DFT results

Task: estimate the PET-OMat (a learned potential that was trained on PBE), at its own relaxed structure and not DFT's result for orthorhombic barium carbonate [Pnma].
Answer: volume 16.0 Å³ per atom
Experimentally, it has a volume of 15.19 Å³/atom (diffraction).